When AgBiTa2O7 [P4/mmm] is calculated with GGA-PBEsol, the formation energy is -1.97 eV per atom.
When Janus MoSSe (on the lattice of GeSSe) is calculated with rev-vdW-DF2 (remark: without LO-TO splitting), the top zone-centre optical mode is 307 1/cm. In the lab, MoSSe (Janus 2H-type monolayer, P3m1) shows a highest zone-centre phonon of 444 cm⁻¹ (monolayer, 10 K, Raman).
When AlLa$_2$NiO$_6$ [P4/mmm, No. 123] is calculated with revPBE (remark: doubtful), the maximum local spin moment is 0.341 Bohr magnetons.
We ran r²SCAN on SrCo4O7 [C2/c] and found that its maximum local spin moment is 2.770 Bohr magnetons.
We ran MACE-MPA-0 (machine-learned potential) on Co$_3$Fe$_2$Ni$_3$ [P4mm, No. 99] (-3% biaxial strain in the (001) plane) and found that its ΔE vs. the undeformed cell is 15.91 meV/atom and its mean biaxial stress (tension positive) is -8.511 GPa.
We ran PET-MAD-S 1.6 (machine-learned potential) on BeInN [P2$_1$/c, No. 14] and found that its lowest Γ-point phonon frequency excluding acoustic modes (imaginary reported as negative) is 43.66 1/cm.
We ran GGA-PBEsol on 6H-zinc sulfide (started as P63mc (form 2)) and found that its compression modulus is 100 GPa. As measured, ZnS (cubic, F-43m) has a bulk modulus of 78 GPa (polycrystal, 293 K).
When silver selenide [Cmcm, No. 63] (started as Cmcm) is calculated with r²SCAN, the calculated E$_g$ is 0.87 eV. Experiment gives Ag2Se (P212121) a band gap of 0.07 eV (approximate).
When GaIn$_3$SSe$_3$ [P3m1, No. 156] (+1.5% biaxial strain in the (0001) plane) is calculated with HSE06@PBE, the calculated minimum direct band gap is 0.820 eV.
When AgCsF$_3$ perovskite is calculated with GGA-PBEsol (remark: doubtful: it includes the strain energy of another functional's geometry), the formation energy is -1.85 eV per atom.
When cubic lead titanate (at 7.5 GPa) is calculated with HSE, the calculated E$_g$ is 2.64 eV.
We ran r2SCAN+D3(BJ) on S$_2$Se$_4$Zr$_3$ [P$\bar{3}$m1, No. 164] (on the lattice of Sn3S2Se4) and found that its harmonic average of the effective mass of holes over crystal directions is 0.297 m0.